When boron nitride (space group Fmm2, No. 42) (+2% [010] uniaxial strain, lateral dimensions fixed) is calculated with rev-vdW-DF2 (remark: without LO-TO splitting), the top optical phonon is 1342 cm-1. Measurements on unstrained BN (hexagonal layered (h-BN), P63/mmc) find a highest zone-centre phonon of 1365 cm⁻¹ (powder, Raman spectroscopy).
When cubic perovskite barium titanium oxide (P = 4 GPa) is calculated with PBE (remark: without LO-TO splitting), the top optical phonon is 465 cm-1. Experimentally, BaTiO3 (P4mm) at ambient pressure has a highest zone-centre phonon of 515 cm⁻¹ (single crystal, Raman).